DFT results

In the lab, CaO3Sn (R-3) shows a volume of 13.29 Å³/atom (diffraction). We ran rigid-ion Morse (force field) on ilmenite-type CaO<sub>3</sub>Sn and found that its V/N is 13.4 Å3/atom. We ran PET-OMAD-S (machine-learned potential) on zinc blende SiSn and found that its V/N is 26.9 Å3/atom. We ran r2SCAN on CuFe2F6 (P42/mnm) and found that its magnetic moment per atom is 0.00 Bohr magnetons per atom. We ran PBE on CdPbSSe (Pmm2, orthorhombic) (lattice fixed to that of PbMgSSe) and found that its near-Fermi-level density of states (DOS, window half-width ≈ 0.2 eV) is 0.074 states/eV per atom.